How well do first-principles methods describe C8H18N2O12Se2V2 (P-1)?

Volume. Calculations give 9.9 Å³/atom with r²SCAN+U+rVV10. Measurements give 10.36 Å³/atom (100 K, diffraction).